DFT results

## P-gold(I) bromide, -4.5% [100] uniaxial strain
PBE+D4 results
remark: without LO-TO splitting
highest zone-center phonon: 239 cm⁻¹

## CaTiO3 (space group P4mm)
GGA-PBE results
remark: doubtful: it relaxed to a cell whose proportions differ from the given one's by over 8%
volume: 12.6 Å³ per atom
measured: CaTiO3 (Pnma): volume 11.18 Å³/atom (298 K, diffraction)

## PbSrZr₂O₆ (space group Cm)
GGA-PBEsol results
remark: doubtful: it includes the strain energy of another functional's geometry
formation energy: -2.95 eV per atom

## sodium gallate (space group P3m1)
r²SCAN+D4 results
volume: 13.0 Å³ per atom
measured: NaGaO2 (Pna21): volume 13.12 Å³/atom (diffraction)

## cubic zinc sulfide, under biaxial strain of +2% in the (111) plane
rSCAN results
calculated smallest direct gap: 2.301 eV
measured: unstrained ZnS (sphalerite, F-43m): band gap 3.6 eV (at Γ)

## Fe2P-type barium chloride, -1.5% [112̄0] uniaxial strain
PBE+D3 results
lowest optical phonon at the zone centre (negative if imaginary): 37.36 cm⁻¹

## tetragonal rutile vanadium dioxide, ferromagnetic configuration
GGA-PBE results
formation energy: -2.37 eV per atom
measured: VO2 (tetragonal, P42/mnm): formation enthalpy -713 kJ/mol

## Be₃HgS₂Se₂ (space group R3m)
PET-OMat-S (machine-learned potential) results
lowest optical phonon at the zone centre (negative if imaginary): 27.11 cm⁻¹

## ordered W₀.₅Mo₀.₅Te₂, sheet
WC results
work function: 4.46 eV

## Ti2S2SeTe (space group P3m1)
rev-vdW-DF2 results
density: 4.649 g/cm³
mean distance to the nearest neighbour: 2.515 Å
lattice constant a: 3.450 Å
lattice constant c: 12.70 Å
mean distance from the Ti site to its 6 nearest neighbours: 2.565 Å

## HfTaN₂ (space group P4/mmm)
GGA-PBE results
formation energy: -1.30 eV per atom

## Sc₂YGaAs₄ (space group Pmmm), at 5 GPa
r²SCAN results
lattice constant a: 3.832 Å
lattice constant b: 5.529 Å
lattice constant c: 7.675 Å
density: 5.599 g/cm³
mean distance to the nearest neighbour: 2.671 Å
mean distance from the Ga site to its 6 nearest neighbours: 2.653 Å

## ordered Zr₀.₂₅Ti₀.₇₅O₂ (space group C222), under biaxial strain of -1.5% in the (010) plane
GGA-PBE results
lattice constant a: 5.362 Å
lattice constant b: 10.25 Å
lattice constant c: 5.370 Å
density: 4.082 g/cm³
mean distance to the nearest neighbour: 1.934 Å
shortest distance from Zr to its first shell of neighbours: 2.044 Å

## Ba₄VRe₂O₁₂ (space group R3̄m)
PBE+U results
volume: 14.1 Å³ per atom

## cubic cesium lead bromide
GGA-PBEsol results
bulk modulus: 22 GPa
measured: CsPbBr3 (Pnma): bulk modulus 15.5 GPa

## Ba₃Ti₂SnO₉ (space group Pmm2), +4.5% strain along [010], no Poisson relaxation
GGA-PBEsol results
mean distance to the nearest neighbour: 2.133 Å
shortest distance from Sn to its first shell of neighbours: 2.011 Å
longest distance from Sn to its first shell of neighbours: 2.202 Å

## TaWCN (space group R3m)
WC results
density of states within about 0.2 eV of the Fermi level: 0.324 states/eV per atom
mean Fermi velocity: 6.618 10⁵ m/s

## EuSn3 (space group P4/mmm)
GGA-PBEsol results
volume: 25.6 Å³ per atom

## SnSi5C6 (space group P3m1)
PET-OMat-S (machine-learned potential) results
lowest optical phonon at the zone centre (negative if imaginary): 88.81 cm⁻¹

## MnCoNi (space group I4mm)
SevenNet-l3i5 (machine-learned potential) results
remark: not the ground state
lowest optical phonon at the zone centre (negative if imaginary): 203.7 cm⁻¹

## TeSe (space group C2), C2-ordered, unlike-pair fraction 33%
GGA-PBE results
volume: 33.5 Å³ per atom

## BaAlSiH (space group P3m1), -2.4% biaxial strain in the (0001) plane, other dimensions held
GGA-PBE results
mean in-plane stress, positive in tension: -4.228 GPa

## L21 Ni₂MnGa, under biaxial strain of +4.5% in the (111) plane
GGA-PBEsol results
magnetic moment: 1.03 μB per atom
measured: unstrained Ni2MnGa (Fm-3m): saturation moment per atom 1.04 μB

## MoSnS₄, sheet
HSE results
remark: doubtful: this k-mesh is coarse for a metal
work function: 5.90 eV

## Na₂NiF₆ (space group Fm3̄m)
PET-OMat-S (machine-learned potential) results
shear modulus (Hill average): 12.61 GPa
Young's modulus (Hill average): 33.08 GPa
elastic constant C11: 42.79 GPa
elastic constant C12: 22.59 GPa
elastic constant C44: 14.63 GPa
Poisson's ratio (Hill average): 0.312

## MgCd₂Zn₃O₆ (space group P3m1), under biaxial strain of +2% in the (0001) plane
DFT-LDA results
volume: 12.8 Å³ per atom

## β-tetraphosphorus pentasulfide, strained +3.6% in shear between [100] and [010]
r²SCAN+D3(BJ) results
remark: doubtful
hole mass (harmonic mean over directions): 1.440 m_e

## Ba₂ScTaO₆ (space group P4/mmm)
HSE results
calculated band gap: 2.37 eV
measured: Ba2ScTaO6 (Fm-3m): band gap 4.66 eV (powder, diffuse reflectance)

## ordered In₀.₅Ga₀.₅S₀.₅Se₀.₅ (space group P6̄m2)
PET-OMAD-S+D3(BJ) (machine-learned potential) results
elastic constant C44: 12.73 GPa
Poisson's ratio (Hill average): 0.279

## GdCo5 (space group P6/mmm)
MACE-MPA-0 (machine-learned potential) results
formation energy: -0.09 eV per atom

## Ni₂Cu₃ (space group C2/m), under biaxial strain of -2.4% in the (001) plane
GGA-PBE results
longest distance from Cu to its first shell of neighbours: 2.601 Å
strain normal to the (001) plane: 2.693 %

## ordered CsGeBr₁.₅I₁.₅ (space group Cm), under biaxial strain of -3.6% in the (001) plane
GLLB-SC results
electron effective mass: 0.16 electron masses